Formula, Symmetry, System, Theory, Remark, Result, measured
ZrPdTe4, P-3m1, -, r2SCAN+rVV10, -, unit cell dimension a 4.007 Å; unit-cell parameter c 12.13 Å, -
Co8WTa3, "P3m1, No. 156", -, r²SCAN, -, mean density of states in a window of roughly ±0.4 eV centred on EF 1.368 states/eV per atom, -
Al2NiSr (11-20) surface, "R-3m, No. 166", 10.4 Å film, OFR2, -, work function Φ 3.46 eV, -
BiInAu2Sn, "P3m1, No. 156", -, AM05, -, mean density of states in a window of roughly ±0.4 eV centred on EF 0.418 states/eV per atom, -
AgIrCa2C, "P4/mmm, No. 123", -, r²SCAN, -, unit cell dimension a 5.140 Å; unit-cell parameter c 3.822 Å, -
AlMg5Ca6, "C2/m, No. 12", "neutral Ca-site vacancy (next to 1 Al, 6 Ca and 7 Mg), 24-atom cell, from the pure elements", r²SCAN, -, formation energy 1.04 eV, -
rock-salt ThN, Fm-3m, "(001) surface, 10.2 Å film", PBEsol, -, calculated energy band gap 0.00 eV, -
InRh3 (100) surface, "I4/mmm, No. 139", 5.9 Å film, HSE06, doubtful: it includes the strain energy of another functional's geometry, surface energy γ 2.05 J m⁻², -
Pt2Rh7 (0001) surface, "P-31m, No. 162", 6.6 Å film, PBEsol, -, surface energy γ 2.57 J m⁻², -
RhIrW2 (110) surface, "P4/mmm, No. 123", 7.7 Å film, r2SCAN+SOC, doubtful: it includes the strain energy of another functional's geometry, surface energy γ 3.50 J m⁻², -
NpB6, "P4/mmm, No. 123", "neutral Np-site vacancy, 28-atom cell, B-rich", HSE06, doubtful: it includes the strain energy of another functional's geometry, formation energy 0.82 eV, -
Ti6AlAs2, P-62m, "Cd substituting for Al, 25% Cd", r²SCAN, -, mean density of states in a window of roughly ±0.4 eV centred on EF 0.650 states/eV per atom, -
PtRhGe2 (100) surface, "Pmn21, No. 31", 9.1 Å film, r²SCAN, -, surface energy γ 1.64 J m⁻², -
Ti2FeAl3, P63/mmc, "neutral Al vacancy, 36-atom cell, from the pure elements", MACE-MPA-0 (machine-learned potential), -, formation energy 2.10 eV, -
HfO2 (100) surface, "C2/m, No. 12", 7.7 Å film, r²SCAN, -, calculated smallest direct gap 4.596 eV, "bulk HfO2 (monoclinic, P21/c): smallest direct gap = 5.61 eV (powder, 300 K, diffuse reflectance)"
Ga4Cu2NiSr (10-10) surface, "R-3m, No. 166", 5.9 Å film, r²SCAN, -, surface energy γ 1.12 J m⁻², -
Al2AgAu2Ca (11-20) surface, "P-3m1, No. 164", 6.6 Å film, r2SCAN+SOC, -, work function Φ 4.22 eV, -
La2AsTe, P4/mmm, "(110) surface, 12.5 Å film", HSE06, doubtful, mean density of states in a window of roughly ±0.2 eV centred on EF 0.285 states/eV per atom, -
ordered In0.625Al0.375Sb, "Pm, No. 6", -, r2SCAN+SOC, -, calculated width of the largest electronic gap close to EF 0.438 eV; calculated E_gap (HOMO-LUMO) 0.438 eV, -
NiCdC2O6, "R-3, No. 148", "Li atom occupying a Ni lattice site, 1 in 7", DD-r2SCANH, -, total spin moment per cell 11 Bohr magnetons; maximum atom-resolved spin moment 1.763 Bohr magnetons, -
Ni2AgCuIn8, P422, "Co substituting for Ni (site 2 of 2), 1 in 4", r2SCAN+rVV10, -, mean density of states in a window of roughly ±0.4 eV centred on EF 0.450 states/eV per atom, -
ordered Al0.75In0.25P0.25As0.25Sb0.5, "Amm2, No. 38", -, PBEsol, -, empirically predicted hardness HV 4.660 GPa; aggregate compressional wave velocity VP 4.871 km/s; transverse wave speed cT in a polycrystalline solid 2.687 km/s; Debye temperature (elastic) 299.1 K, -
In2Ti3Se6 (010) surface, "C2/m, No. 12", 5.3 Å film, r²SCAN, -, VBM depth below vacuum 4.67 eV, -
LaNiAgSi2, P4/nmm, "(100) surface, 6.3 Å film", PET-OMat-S (machine-learned potential), -, surface energy γ 1.25 J m⁻², -